Simulation summary

compound & space group & case & observed & method & remark & result \\
\hline
Hf2ZrS3Se3 & - & neutral S-on-Se antisite (next to 1 Hf and 2 Zr) in a sheet, 27-atom cell & - & LDA & - & electron affinity (EA) 5.38 eV \\
lead bromide PbBr$_{2}$ & #166 & two-dimensional structure, 3L & bulk PbBr2 (Pnma): optical gap = 3.97 eV (8 K, polarized reflectance) & GGA-PBE & - & computed E$_{g}$ (direct) 2.661 eV \\
Nb-Co-Sn-Pb compound Nb$_{4}$Co$_{4}$Sn$_{3}$Pb & #215 & Bi substitutional on Sn (BiSn), 1-in-6 replacement & - & LDA & doubtful & total spin magnetic moment of the cell 0.000 μB; largest on-site spin moment 0.000 μB \\
B1 CdSe & - & - & CdSe (P63mc): longitudinal speed of sound = 3.86 km/s (single crystal, 300 K, piezoelectrically active mode), transverse speed of sound = 1.54 km/s (single crystal, 300 K, piezoelectrically active shear mode), Debye temperature = 181 K & PET-OMAD-S (machine-learned potential) & - & longitudinal sound speed in the polycrystalline material 3.868 km/s; isotropic aggregate V$_{S}$ 2.064 km/s; elastic-constant Debye temperature T$_{D}$ 243.8 K \\
hafnium aluminum nitride Hf$_{3}$AlN & #63 & - & - & r²SCAN & - & volume 16.6 Å³/atom \\
Co-Ag-Cu compound Co$_{2}$AgCu$_{4}$ & #12 & - & - & EAM (force field) & - & bulk elastic modulus 121 GPa \\
WMo3 & P4/mmm & (110) surface, 6.7 Å film & - & GGA-PBE & - & avg. NN distance r$_{NN}$ 2.675 angstrom; geometric slab thickness excluding atomic radii 4.349 angstrom; min. internuclear distance 2.658 angstrom \\
Pd-Ni compound PdNi & #166 & (11$\bar{2}$0) facet, 4.0 Å thick film & - & GGA-PBE & - & avg. NN distance r$_{NN}$ 2.498 angstrom; geometric slab thickness excluding atomic radii 2.707 angstrom; min. internuclear distance 2.297 angstrom \\